Computed values

At the DFT-PBE level, a film with its surfaces parallel to the (11-20) planes of GaInSb₂ (roughly 9 Å in thickness, outermost Sb sites occupied by As) shows an ionization energy of 4.88 eV. According to WC, the (110) surface of tiemannite (HgSe) (t_film = 8.8 Å) has an ionization energy of 5.37 eV. In the lab, HgSe (F-43m) shows an ionisation energy of 5.8 eV (photoelectric threshold). At the DFT-PBE level, the (110) surface of AlAsInSb (space group P222₁, #17) (t_film = 4.4 Å) shows an ionization energy of 5.15 eV. According to PBE+D3(BJ), the (11-20) surface of AlInMgO₄ (space group R3m, #160) (t_film = 6.6 Å) has an ionization energy of 5.74 eV. At the DFT-PBE level, the (110) surface of anatase O₂Ti (t_film = 4.0 Å) shows an ionization energy of 6.02 eV. In the lab, O2Ti (anatase, I41/amd) shows an ionisation energy of 7.3 eV (valence band maximum relative to vacuum). At the HSE06@PBE level, a film with its surfaces parallel to the (100) planes of Al₂As₃Ga (approximately 8 Å thick, {110} in cubic notation, with phosphorus replacing the outermost arsenic) shows an ionization energy of 5.83 eV. At the DFT-PBE level, a film with its surfaces parallel to the (001) planes of OsSe₂ (film thickness ~9 Å) shows an ionization energy of 4.74 eV. According to PBE+D3(BJ), the (10-10) surface of AlAs₃Ga₂In₃P₃ (space group P31m, #157) (t_film = 12.3 Å) has an ionization energy of 4.85 eV. At the PBE+D3 level, the (110) surface of B1 ClLi (t_film = 7.2 Å) shows an ionization energy of 6.90 eV. According to RPBE, the (11-20) surface of LiGaTe2 (space group R3m) (6.5 Å film) has an ionization energy of 5.19 eV. At the DFT (LDA) level, the (001) surface of α-cristobalite SiO2 (space group P41212) (10.3 Å film) shows an ionization energy of 8.17 eV. Measurements on SiO2 (amorphous) find an ionisation energy of 9.4 eV. According to SCAN, the (100) surface of GeSc₂Te₄ (space group I-4m2, #119) (t_film = 8.9 Å) has an ionization energy of 4.86 eV. At the SCAN level, the (11-20) surface of CdMg₂O₄Zn (space group P3m1, #156) (t_film = 8.4 Å) shows an ionization energy of 5.87 eV. At the revPBE+D3(BJ) level, a 2D slab of MgO₃Sn₂ (space group Cmc2₁, #36) (1-layer-thick film) shows an ionization energy of 4.76 eV. According to HSE06@PBE, the (110) surface of zinc-blende CdTe (space group F-43m) (11.5 Å film) has an ionization energy of 5.64 eV. Measurements on the (110) surface of CdTe (F-43m) find an ionisation energy of 5.79 eV (single crystal, (110) face, 1x1 surface). According to vdW-DF-cx, the (11-20) surface of hexagonal O₂SY₂ (t_film = 7.5 Å) has an ionization energy of 4.32 eV. At the DFT-PBE level, the (110) surface of zinc-blende GaP (space group F-43m) (11.5 Å film) shows an ionization energy of 5.36 eV. When it is measured, the ionisation energy is 5.95 eV ((110) face). At the r2SCAN+rVV10 level, a 2D slab of 1T-Se₂Sn (1-layer-thick film) shows an ionization energy of 6.30 eV. At the DFT-PBE level, the (001) surface of AsZn (space group Pbca, #61) (t_film = 3.8 Å) shows an ionization energy of 4.66 eV. At the DFT-r2SCAN level, the (001) surface of GeSi₃ (space group P2/m, #10) (13.4 Å thick hydrogen-passivated film) shows an ionization energy of 4.55 eV. At the DFT-PBEsol level, the (001) surface of Mg₃O₅Zn₂ (space group Immm, #71) (t_film = 7.5 Å) shows an ionization energy of 4.11 eV. According to DFT-PBEsol, a film with its surfaces parallel to the (110) planes of AsTl (film thickness ~9 Å) has an ionization energy of 4.71 eV. According to PBE0@PBE, the (010) surface of AlAsGa₂P₂ (space group Cm, #8) (t_film = 7.8 Å) has an ionization energy of 6.16 eV. At the DFT-PBEsol level, the (110) surface of zinc-blende AsGa (t_film = 14.1 Å) shows an ionization energy of 4.93 eV. When it is measured, the ionisation energy is 5.47 eV ((110) face, 300 K, photoelectric threshold). According to revTPSS, the (110) surface of diamond cubic Si (5.8 Å thick hydrogen-passivated film) has an ionization energy of 4.94 eV. At the PBE+D3(BJ) level, the (001) surface of CsI3 (space group Pnma) (10.1 Å film) shows an ionization energy of 5.91 eV. According to DFT (LDA), the (11-20) surface of layered LiMoO₂ (space group R-3m, #166) (t_film = 5.5 Å) has an ionization energy of 3.36 eV. According to revPBE, a sheet of TiPt2Te2Se4 (remark: doubtful) has an ionization energy of 4.55 eV. According to DFT-r2SCAN, a 2D slab of GeSSe₅Sn₂ (space group Cm, #8) (2 layers thick) (remark: doubtful) has an ionization energy of 6.26 eV. At the DFT-r2SCAN level, a film with its surfaces parallel to the (100) planes of BCsNa₂O₃ (film thickness ~9 Å) shows an ionization energy of 4.19 eV. At the DFT (LDA) level, a 2D slab of PtS₂Se₂Sn (space group P2/m, #10) (1-layer-thick film) shows an ionization energy of 6.12 eV. According to r2SCAN+D3(BJ), a 2D slab of BN has an ionization energy of 6.04 eV.